Calculated properties

Crystal  Space group  Method  Result  experiment
cubic nickel diselenide  -  revTPSS  longitudinal speed of sound 4.89 km/s; transverse speed of sound 2.60 km/s; Debye temperature 338 K  Debye temperature = 297 K (calorimetric)
Cr<sub>2</sub>K<sub>3</sub>P<sub>3</sub>S<sub>12</sub>  P2<sub>1</sub>/c, No. 14  r²SCANh  spin moment of Cr 2.79 μB  -
cesium tetrachlorocuprate  Pnma, No. 62  r²SCAN+rVV10  elastic constant C33 30.5 GPa; elastic constant C44 2.8 GPa; elastic constant C66 4.8 GPa  -
Th3P4-type hafnium(IV) nitride  -  HSE06  volume 11 Å³ per atom  volume = 10.75 Å³/atom (diffraction)